Q: What does LAK give for Pb₃Sn₂O₇ [I4/mmm, tetragonal] (remark: doubtful: it includes the strain energy of another functional's geometry)?
A: The formation energy is -1.6 eV/atom.

Task: estimate the RPBE result for InLiO [P4/mmm, tetragonal].
Answer: formation energy -1.0 eV/atom

Q: What does PBEsol give for Hf4CN2 [I4/mmm]?
A: The formation energy is -1.4 eV/atom.

Task: estimate the PET-OMat-S (machine-learned potential) result for bismuth disulfide (BiS₂) [C2/m, monoclinic] (remark: doubtful: it includes the strain energy of another functional's geometry).
Answer: formation energy -0.3 eV/atom

Task: estimate the PBE result for L10 CoPt [P4/mmm, tetragonal].
Answer: formation energy -0.1 eV/atom

Q: What does PBE+D3 give for CdI2-type silicon disulfide [P3̄m1, trigonal] (remark: doubtful: it includes the strain energy of another functional's geometry)?
A: The formation energy is -0.7 eV/atom.
In the lab, SiS2 (Ibam) shows a formation enthalpy of -250 kJ/mol (298 K, thermochemical tables).

Q: What does r2SCAN give for FeCoTe₂ [Imm2, orthorhombic] (remark: doubtful: it includes the strain energy of another functional's geometry)?
A: The formation energy is 0.1 eV/atom.

Task: estimate the PBE result for AgCu₂Sn [F4̄3m, cubic].
Answer: formation energy 0.1 eV/atom

Q: What does PBE give for InAuH₂O₄ [Pm, monoclinic]?
A: The formation energy is -0.8 eV/atom.

Q: What does r²SCAN+D3(BJ) give for rutile MoO2 [P42/mnm]?
A: The formation energy is -2.1 eV/atom.
As measured, it has a formation enthalpy of -130 kcal/mol (tetragonal, TiO2 type, 298 K).

Q: What does SevenNet-0 (machine-learned potential) give for Sr2HfNbO6 [P4/mmm]?
A: The formation energy is -3.1 eV/atom.

Q: What does PET-OMat-S (machine-learned potential) give for SnSb₂Se₂Te₂ [R3̄m, rhombohedral]?
A: The formation energy is -0.1 eV/atom.